ScCuAl4 (P4/mmm, tetragonal); r2SCAN; phonon-limited resistivity at 300 K along the best direction 8.04 μΩ cm; ratio of the highest to the lowest resistivity by direction 2.75; phonon-limited resistivity at 77 K by Ziman's formula in r2SCAN 1.09 μΩ cm; rise of the phonon-limited resistivity with temperature at 300 K in r2SCAN 0.394 % per K; Drude lifetime of the electrons at 300 K in r2SCAN 20.2 fs; plasma energy in r2SCAN 4.88 eV
FeIr (P4/mmm, tetragonal); PBEsol; phonon-limited resistivity at 300 K along the best direction 18.11 μΩ cm; size of the mean spin polarisation of a current that phonons alone scatter 0.00 %; largest spin polarisation along any direction of a current that phonons alone scatter 0.00 %
ZnCoRhO4 (P4122, tetragonal), temperature: 300; Boltzmann equation in the hybrid HSE06; mean lattice thermal conductivity at 300 K by the Boltzmann equation in HSE06 49.40 W/(m K); lattice thermal conductivity in HSE06 at 300 K in the worst direction 49.0 W/(m K); ratio of the best direction's lattice thermal conductivity to the worst's at 300 K by the Boltzmann equation in HSE06 1.03; mean width of the phonons, as a share of their frequency, at 300 K by the Boltzmann equation in HSE06 0.34 %; share of the lattice thermal conductivity that is tunnelling between modes at 300 K by the Boltzmann equation in HSE06 0.67 %
PtSnO4 (C2/m, monoclinic); HSE06; computed band gap 2.98 eV
Sr3P2 (I-42d); r2SCAN+rVV10; shear modulus 24 GPa; Young's modulus 60 GPa
Sr2CaWO6 (P21/c, monoclinic); HSE06; computed band gap 4.70 eV; vs experiment: optical gap 3.6 eV (at room temperature, from the onset of optical absorption)
HfTaNi (111) surface (P4/mbm, tetragonal), no spin; r2SCAN; work function 4.00 eV
V2CH (R-3m); r2SCAN; density 5.66 g/cm³; states at Fermi level 0.528 per eV per atom
NaCaBiTi3O3F12 (Cc, monoclinic); r2SCANh, of the electrons alone, at long wavelengths; refractive index 1.655; birefringence 0.192
LiAlC (F-43m, cubic), temperature: 300, carriers: electrons, doping: 19; r2SCAN; polar phonon's effective energy 92 meV; longitudinal modulus, as AMSET was given it 337 GPa
Fe8Co7Ni (Pm-3m); r2SCAN; shear modulus 105 GPa; Young's modulus 268 GPa
PtSe4 (P21/c, monoclinic); r2SCAN+rVV10; shear modulus 20 GPa; Young's modulus 51 GPa
Cs5Ta2Nb3O10F10 (Pc, monoclinic); an optimally tuned hybrid with r2SCAN's spin-orbit coupling; computed band gap 4.91 eV
ZrSiO4 (I41/amd); HSE06; computed band gap 6.49 eV; vs experiment: band gap 7.1 eV (estimate from synchrotron-excited luminescence spectra)
CoNiAs4 (P21/c, monoclinic); r2SCAN; volume 15.8 Å³/atom
TlYS2 (R-3m, rhombohedral); r2SCAN; electronic permittivity by r2SCAN 6.59
KBa2SnSbH2(CN2) (P3m1, trigonal); r2SCAN+rVV10; volume 25.4 Å³/atom
LiLaMg2 (P42/mmc), (100) surface; r2SCAN; surface energy 0.84 J/m2
As2Se2O7 (Imm2); HSE06+D3; volume 16.6 Å³/atom
Sr2PaP3 (C2/c, monoclinic); a fit to the RPA's screening (on r2SCAN's bands); inverse range of the screening 1.25 Å⁻¹
RbK2Au3P2 (R-3m, rhombohedral); r2SCAN+rVV10; bulk modulus 30 GPa
Zn2AuAlSe4 (I-42m); r2SCAN; density 5.94 g/cm³; energy above competing phases 61 meV/atom; cohesive energy 3.21 eV/atom
Ag2NbSbO6 (R3); r2SCAN; computed band gap 1.56 eV
LuHf2Be2Ge2 (Immm, orthorhombic), spin-orbit: if heavy; Ziman's formula (on r2SCAN's electron-phonon coupling, with PBEsol's spin-orbit correction); rise of the phonon-limited resistivity with temperature at 300 K in r2SCAN, with any correction for spin-orbit coupling 0.402 % per K
Cd5Te4S (R3m, rhombohedral), carriers: both; HSE06; electron mass in HSE06, in the lightest direction 0.12 mₑ; electron mass in HSE06, in the heaviest direction 0.15 mₑ; assured density-of-states mass of the electrons in HSE06 0.13 mₑ; complexity factor of the electrons in HSE06 0.9; assured complexity factor of the electrons in HSE06 0.9; least vertical distance from the electrons' band to the next, near its edge, in HSE06 1.08 eV
SiS2 (P-4m2); HSE06; computed band gap 2.62 eV
LiSnSb (100) surface (P4/nmm, tetragonal); r2SCAN; work function 3.69 eV
Na4GaAlTa2O10 (Cc, monoclinic); HSE06; computed least direct gap 4.29 eV
Mo2Pt (311) surface (Cmcm, orthorhombic); r2SCAN; surface energy 2.48 J/m2
HfTa4WAs6 (P3m1, trigonal); r2SCAN; bulk modulus 178 GPa
IrPSe (P213); HSE06; energy of formation -0.84 eV/atom
BeAl2SiN4 (I-4, tetragonal); r2SCAN; density 3.26 g/cm³; energy above competing phases 39 meV/atom; cohesive energy 5.83 eV/atom